crystal & symmetry & system & method & remark & highest phonon wavenumber at q = 0 (without LO–TO splitting) [cm^-1] & experiment \\
\hline
MgZn2Se2Te & P3m1, no. 156 & - & PBEsol & without LO-TO splitting & 282 & - \\
LaZn & Pm-3m, no. 221 & ε_biax = -1.5% in the (110) plane, all other strains zero & PBEsol & without LO-TO splitting & 134 & - \\
NiAs-type RhTe & - & - & PBEsol & without LO-TO splitting & 209 & - \\
marcasite-type RuAs2 & - & +1% biaxial strain parallel to (001) & PBEsol & without LO-TO splitting & 297 & - \\
CaB6 & Pm-3m & - & PBEsol & without LO-TO splitting & 1306 & highest zone-centre phonon = 1291 cm⁻¹ (13 K, Raman scattering) \\
InSb & - & - & PBEsol & without LO-TO splitting & 173 & highest zone-centre phonon = 180 cm⁻¹ (zinc blende, Raman spectroscopy) \\
SrI2 & Fm-3m, no. 225 & - & PET-OMAD-S (machine-learned potential) & without LO-TO splitting & 86 & - \\
Ti2CuAl & P4/mmm & - & PET-OMat-S (machine-learned potential) & without LO-TO splitting & 309 & - \\
tetragonal Pt2Si & - & -3% biaxial strain parallel to (001) & PET-MAD-S 1.6 (machine-learned potential) & without LO-TO splitting & 332 & - \\
TiN & - & under uniaxial strain of -3.6% in the [110] direction, other dimensions fixed & SevenNet-0 (machine-learned potential) & without LO-TO splitting & 571 & - \\
cubic perovskite KCaF3 & - & - & PBEsol & without LO-TO splitting & 429 & - \\
A15 Ti3Sb & - & - & PBE & without LO-TO splitting & 297 & - \\
alpha-Ti & - & P = 6 GPa & GFN1-xTB (tight binding) & without LO-TO splitting & 319 & - \\
RbN3 & P4/mmm, no. 123 & - & PBEsol & without LO-TO splitting & 2159 & RbN3 (I4/mcm): highest zone-centre phonon = 2008 cm⁻¹ (infrared) \\
LiYSe2 & R-3m, no. 166 & - & PBEsol & without LO-TO splitting & 268 & - \\
Ga2AlP3 & P3m1, no. 156 & - & PBEsol & without LO-TO splitting & 439 & - \\
γ-TiAl & P4/mmm, no. 123 & P = 15 GPa & r²SCAN & without LO-TO splitting & 374 & - \\
C40 WSi2 & - & - & PBEsol & without LO-TO splitting & 419 & WSi2 (I4/mmm): highest zone-centre phonon = 450 cm⁻¹ (film, Raman scattering) \\
Ga2AlP2Sb & I-4m2 & - & PET-OMat-S (machine-learned potential) & without LO-TO splitting & 400 & - \\
3C-SiC & F-43m, no. 216 & - & PBEsol & without LO-TO splitting & 786 & highest zone-centre phonon = 797.5 cm⁻¹ (3C (zinc blende), 292 K, FTIR reflectance) \\
arsenopyrite-type OsAsS & - & - & PET-OMAD-S (machine-learned potential) & without LO-TO splitting & 466 & - \\
zinc-blende BP & F-43m & - & PBEsol & without LO-TO splitting & 810 & highest zone-centre phonon = 794 cm⁻¹ (zinc blende, 300 K, Raman scattering) \\
SiSn & P-6m2, no. 187 & - & PBEsol & without LO-TO splitting & 437 & - \\
rock salt SrO & - & P = 3 GPa & PBEsol & without LO-TO splitting & 224 & SrO (Fm-3m) at ambient pressure: highest zone-centre phonon = 224 cm⁻¹ \\
alpha-cristobalite SiO2 & P41212, no. 92 & P = 6 GPa & PBEsol & without LO-TO splitting & 1132 & SiO2 (P41212) at ambient pressure: highest zone-centre phonon = 1196 cm⁻¹ (powder, infrared spectroscopy) \\
rock-salt NaF & Fm-3m & - & LDA & without LO-TO splitting & 281 & highest zone-centre phonon = 250.5 cm⁻¹ \\
antifluorite Li2S & Fm-3m, no. 225 & P = 5 GPa & PET-OMAD-S (machine-learned potential) & without LO-TO splitting & 436 & Li2S (Fm-3m) at ambient pressure: highest zone-centre phonon = 373 cm⁻¹ (powder, Raman spectroscopy) \\
RePt & Pmma, no. 51 & - & PBEsol & without LO-TO splitting & 185 & - \\
hexagonal PdTe & - & P = 1 GPa & PBE & without LO-TO splitting & 172 & - \\
HgZnSe2 & P3m1, no. 156 & - & PBE & without LO-TO splitting & 194 & - \\
antifluorite Na2O & - & P = 5 GPa & PBEsol & without LO-TO splitting & 335 & - \\
AlN & - & P = 8 GPa & revTPSS & without LO-TO splitting & 746 & AlN (F-43m): highest zone-centre phonon = 646 cm⁻¹ (film, infrared spectroscopic ellipsometry) \\